First-principles data

DD-r2SCANH predicts that nitrogen (N) (Immm) has a calculated E_g^dir of 14.92 eV. When N2 (Pa-3) is measured, the optical gap is 8.5 eV (film, 6 K, VUV absorption).